DFT results

When orthorhombic GaMg₂Zn₃ (Fmmm, no. 69) is calculated with DFT (r2SCAN), the V/N is 17 Å³ per atom.

When LiTl (Pm-3m) is measured, the volume is 20.07 Å³/atom (diffraction). We ran DFT (r2SCAN) on cubic LiTl (Pm-3m, no. 221) and found that its V/N is 20 Å³ per atom.

We ran r2SCAN+rVV10 on K3ReS4 (Cmc21) and found that its V/N is 28 Å³ per atom.

We ran DFT (r2SCAN) on LaZn2GaGe (P4/nmm) and found that its V/N is 19 Å³ per atom.

We ran r2SCAN+U on rhombohedral B₂Ba₂NiO₆ (R-3m, no. 166) and found that its V/N is 12 Å³ per atom.

We ran DFT (r2SCAN) on monoclinic Ba₂In₃Pt₂ (C2/m, no. 12) and found that its V/N is 27 Å³ per atom.

We ran DFT (r2SCAN) on tetragonal CoRhTa₄ (P4/mcc, no. 124) and found that its V/N is 16 Å³ per atom.

When triclinic AuGaSb (P-1, no. 2) is calculated with DFT (r2SCAN), the V/N is 23 Å³ per atom.

When monoclinic F₂ISnTl (P2₁/m, no. 11) is calculated with r2SCAN+rVV10, the V/N is 26 Å³ per atom.

We ran DFT (r2SCAN) on tetragonal Ag₄AlZn₃ (I4/mmm, no. 139) and found that its V/N is 16 Å³ per atom.

When orthorhombic SbTe₃Y₄ (Cmmm, no. 65) is calculated with r2SCAN+rVV10, the V/N is 29 Å³ per atom.

Experiment gives Cr3GeN (P-421m) a volume of 11.59 Å³/atom (diffraction). When tetragonal Cr₃GeN (P-42₁m, no. 113) is calculated with DFT (r2SCAN), the V/N is 13 Å³ per atom.